Simulation summary

Within DFT (PBEsol), KO3Br (#160) is found to have a lowest optical phonon at the zone centre (negative if imaginary) of 99.94 cm⁻¹.
Ca2CuO2Cl2 (#139) (+2% isotropic strain within the (001) plane) was studied in MS2, where its calculated band gap equals 0.0 eV. Experimentally, unstrained Ca2CuO2Cl2 (I4/mmm) has a band gap of 2.0 eV (single crystal, 77 K, scanning tunnelling spectroscopy).
Within DFT (PBEsol), antiperovskite La3AlC is found to have a bulk modulus of 60 GPa.
Within DFT (PBE), Na2MnCl4 (Pbam) (-1.5% uniaxial strain along [001]) (remark: doubtful) is found to have a mean electron mass of 2.80 m_e.
Within DFT (PBEsol), ordered MgSn0.5Ge0.5O3 (#146) (8 GPa) is found to have a lattice constant a of 5.069 Å, a lattice constant c of 13.57 Å, a density of 5.543 g/cm³, a mean distance to the nearest neighbour of 1.933 Å, a shortest distance from Ge to its first shell of neighbours of 1.860 Å and a longest distance from Ge to its first shell of neighbours of 1.957 Å.
VNb2TaO8 (#6) was studied in MACE-MPA-0 (machine-learned potential) (remark: without LO-TO splitting), where its top optical phonon equals 699 cm-1.
Within DFT (PBE), C15 LaAl2 is found to have a density of states within about 0.2 eV of the Fermi level of 0.646 states/eV per atom, a shear modulus (Hill average) of 46.92 GPa, a Young's modulus (Hill average) of 114.2 GPa, an elastic constant C11 of 138.8 GPa, an elastic constant C12 of 31.53 GPa and an elastic constant C44 of 42.91 GPa. In experiments on LaAl2 (Fd-3m), the C11 is 144 GPa.
AuBe5-type ZrNi5 (F-43m) (+2.4% biaxial strain in the (111) plane) was studied in DFT (PBE), where its density of states within about 0.2 eV of the Fermi level equals 1.198 states/eV per atom, its spin polarisation near the Fermi level equals -26.85 %, its largest spin moment on one atom equals 0.300 μB, its energy relative to the unstrained cell equals 13.54 meV/atom and its mean in-plane stress, positive in tension equals 7.024 GPa.
Within DFT (PBE), ordered CdS0.5Se0.5 (#115) (-1.5% isotropic strain within the (110) plane) is found to have an energy relative to the unstrained cell of 2.012 meV/atom and a mean in-plane stress, positive in tension of -0.693 GPa.
Within PET-OMAD-S (machine-learned potential), Sc4InAlN6 (#8) (+1.8% [100]/[010] shear strain) is found to have an energy relative to the unstrained cell of 1.188 meV/atom and a shear stress of 1.944 GPa.
Within DFT (LDA), L10 NiFe (#123) is found to have a volume of 10 Å³/atom. In the lab, NiFe (P4/mmm) shows a volume of 11.49 Å³/atom (diffraction).
GeSi2N4 (#9) (biaxially strained by -2.25% in the (001) plane, cell otherwise fixed) was studied in DFT (LDA) (remark: doubtful), where its hole mass (harmonic mean over directions) equals 1.282 m_e.
Within PET-OMat-S (machine-learned potential), ordered Cd0.375Hg0.375Zn0.25Se (#35) (biaxially strained by +2.4% in the (001) plane, cell otherwise fixed) is found to have a lowest optical phonon at the zone centre (negative if imaginary) of 23.61 cm⁻¹.
Within DFT (PBEsol), Ti2ZrCN2 (I4/mmm) (-4.5% biaxial strain in the (110) plane) is found to have a density of states within about 0.2 eV of the Fermi level of 0.344 states/eV per atom, an energy relative to the unstrained cell of 102.6 meV/atom and a mean in-plane stress, positive in tension of -38.66 GPa.
Within DFT (PBEsol), Sr3CuFe2O6 (#123) is found to have a net moment of 0.6 μB/atom.
MgZn5O6 (#8) (+0.8% isotropic strain within the (001) plane) was studied in HSE06@PBE, where its calculated band gap equals 2.8 eV.
Within PET-MAD-S 1.6+D3(BJ) (machine-learned potential), InGa2As3 (P3m1) is found to have an energy of formation of -0.4 eV/atom.
fcc Al was studied in PET-OMAD-S (machine-learned potential), where its volume equals 16 Å³/atom. Experimentally, it has a volume of 16.60 Å³/atom (diffraction).
A sheet of NbWTe4 (+2% uniaxial strain along a shortest lattice vector) was studied in DFT (LDA), where its calculated band gap equals 0.0 eV.
TaWS4 (#187) was studied in PBE+D3(BJ), where its energy of formation equals -1.0 eV/atom.
In4PN3 (#215) was studied in PBE+D3(BJ) (remark: doubtful), where its Vickers hardness (empirical estimate) equals 5.857 GPa, its longitudinal speed of sound in a polycrystal equals 5.057 km/s, its transverse speed of sound in a polycrystal equals 2.526 km/s and its elastic Debye temperature equals 320.9 K.
SnZn3Zr4O12 (#204) was studied in PBEsol+U, where its calculated band gap equals 3.5 eV.
Within DFT (LDA), MnCoAs4 (P2/m) (-2% biaxial strain in the (001) plane) is found to have a density of states within about 0.2 eV of the Fermi level of 0.443 states/eV per atom, a spin polarisation near the Fermi level of -49.10 % and a largest spin moment on one atom of 0.541 μB.
Within DFT (PBEsol), HfCoIr2Si4 (#6) (-3% isotropic strain within the (001) plane) is found to have a volume of 14 Å³/atom.